First-principles data

At the r2SCAN+D3(BJ) level, trigonal Zr4HfS3Se7 [P3m1, no. 156] (+1% uniaxial strain along [11-20]) shows a unit cell dimension a of 3.750 Å, a c of 30.34 Å, a density of 5.328 g/cm3, a mean distance to the closest neighbouring atom of 2.632 Å, a shortest Hf–X distance (X in the first shell) of 2.663 Å and a distance from Hf to its farthest first-shell neighbor of 2.672 Å.
At the DFT-PBEsol level, half-Heusler SnPdZr shows a volume of 20.9 Å³ per atom. In the lab, it shows a volume of 21.05 Å³/atom (diffraction).
According to PET-OMAD-S (machine-learned potential), cubic Pd2P [Fm-3m, no. 225] has a polycrystalline longitudinal sound velocity of 5.083 km s⁻¹, a polycrystalline transverse sound velocity of 2.047 km s⁻¹ and a Debye temperature from elastic constants of 279.9 K.
According to DFT-PBEsol, L12 Ni3Au (on the lattice of AuCu3) (remark: without LO-TO splitting) has a highest Γ-point phonon frequency of 221 cm⁻¹.